Calculated properties

r2SCAN run on NiCa₂LiN₂ (Pmmm, No. 47) finished: maximum local magnetic moment = 0.47 Bohr magnetons, magnetisation μ0M = 0.00 T, E(lowest non-FM order) − E(FM) = -31 meV per magnetic atom
r2SCAN run on MgLi₃B₅ (P3̄m1, No. 164) finished: ρ_calc = 1.64 g cm⁻³, energy relative to the most stable decomposition products = 46 meV atom⁻¹, cohesive energy (E_coh) = 4.33 eV atom⁻¹, density of states at the Fermi level = 0.20 per eV per atom
HSE06 run on orthorhombic InS finished: theoretical lowest direct bandgap = 2.24 eV; vs experimental value: smallest direct gap = 2.45 eV (single crystal, 290 K, electroreflectance)
r2SCAN+rVV10 run on InSnTe (R-3m) finished: mean atomic volume = 35.9 Å³/atom
r2SCAN run on SnPtSe (P2₁3, No. 198) finished: ε(0) = 29.2
r2SCAN+rVV10 run on Bi₂Pb₃O₃ (P2₁/m, No. 11) finished: mean atomic volume = 24.8 Å³/atom
r2SCAN+rVV10 run on Na2Li2TiS4 (I-42m) finished: ρ_calc = 1.82 g cm⁻³, energy relative to the most stable decomposition products = 44 meV atom⁻¹, cohesive energy (E_coh) = 4.00 eV atom⁻¹
r2SCAN run on AlTi₄Si₇ (I4̄m2, No. 119) finished: net magnetization = 0.00 μ_B/atom
r2SCAN run on AlAgLi₂ (Fm3̄m, No. 225) finished: current spin polarization P (majority minus minority) = 0.0 %, lowest intraband plasma frequency over all polarization directions = 8.09 eV, maximum directional plasma frequency ωp,max = 8.09 eV, ρλ product = 8.8 10⁻¹⁶ Ω m², minimum ρλ over the transport axes = 8.8 10⁻¹⁶ Ω m², resistivity times electron mean free path along the axis where the product is largest = 8.8 10⁻¹⁶ Ω m²
r2SCAN+rVV10 run on Cs2GeSe4 (C2/m) finished: ρ_calc = 4.36 g cm⁻³, energy relative to the most stable decomposition products = -18 meV atom⁻¹, cohesive energy (E_coh) = 3.29 eV atom⁻¹; vs experimental value: Cs2GeSe4 (monoclinic): density = 4.34 g/cm³ (single crystal, calculated from X-ray cell)
Boltzmann equation in PET-MAD, on a structure that the potential relaxed and DFT didn't run on ZnCa₂Br₆ (Cm, No. 8), temperature: 300 finished: average phonon thermal conductivity at room temperature from Boltzmann transport with an ML potential = 0.77 W m⁻¹ K⁻¹, lattice thermal conductivity along the most conductive direction at room temperature from the Boltzmann transport equation with a machine-learned potential = 0.94 W m⁻¹ K⁻¹, lowest directional lattice thermal conductivity at room temperature from the Boltzmann transport equation with a machine-learning interatomic potential = 0.64 W m⁻¹ K⁻¹, κL anisotropy (max/min) at room temperature from the phonon BTE with an ML potential = 1.47, isotopically pure mean κL at room temperature (MLIP, BTE) = 0.77 W m⁻¹ K⁻¹, MLIP-predicted mean relative line width of the phonon modes at room temperature from the Peierls-Boltzmann equation = 3.9 %
an independent-particle absorption spectrum (r2SCAN+rVV10, shifted to HSE06's gap) run on Ag₃Cs₂I₇ (Pm, No. 6) finished: 589 nm birefringence = 1.537, 589 nm refractive index = 2.67, theoretical absorption onset relative to the band gap = 0.41 eV
r2SCAN run on ZnOHF (Pnma, No. 62) finished: net magnetization = 0.00 μ_B/atom
r2SCAN+rVV10 run on Al₃Ga₂Ba₃ (P6₃/mmc, No. 194) finished: theoretical energy gap = 0.00 eV
r2SCAN run on ordered TlTe₀.₅S₁.₅ (Pnma, No. 62) finished: optical dielectric constant = 7.12
r2SCAN run on V2O5 (Cc) (remark: without LO-TO splitting) finished: highest optical phonon frequency at Γ = 1080 cm^-1; vs experimental value: V2O5 (Pmmn): highest zone-centre phonon = 992 cm⁻¹ (Raman spectroscopy)
a learned potential, on a structure that the potential relaxed and DFT didn't run on Ag₂O (I4₁/amd, No. 141) finished: volume of the MLFF-optimized structure without DFT optimization = 14.70 Å³/atom, ΔEf with both energy and relaxation from an ML potential instead of DFT = -0.036 eV atom⁻¹, MLIP energy above competing phases (MLIP-relaxed structure, no DFT relaxation) = 39 meV atom⁻¹; vs experimental value: Ag2O (Pn-3m): volume = 17.50 Å³/atom (diffraction), formation enthalpy = -30.54 kJ/mol (298 K)
r2SCAN+rVV10 run on HgLi₃Se (P4/nmm, No. 129) finished: ρ_calc = 5.48 g cm⁻³, energy relative to the most stable decomposition products = 88 meV atom⁻¹, cohesive energy (E_coh) = 2.58 eV atom⁻¹, density of states at the Fermi level = 0.17 per eV per atom
r2SCAN run on Li5(O2)F3 (P-1) finished: ΔEf = -2.43 eV atom⁻¹
r2SCAN, averaged at 300 K run on PbHSeBr (C2/m, No. 12) finished: avg. mh* = 0.94 m_e
HSE06 run on Ga₃CuP₂S₂ (Pmn2₁, No. 31) finished: theoretical lowest direct bandgap = 1.55 eV
HSE06 run on FeNi₂LiO₄ (I4/mmm, No. 139) finished: mean atomic volume = 8.9 Å³/atom
r2SCAN run on InPtPd₄Si (P4/mmm, No. 123) finished: ΔEf = -0.59 eV atom⁻¹
r2SCAN run on CaSnP2Se6 (P21) (remark: without LO-TO splitting) finished: highest optical phonon frequency at Γ = 473 cm^-1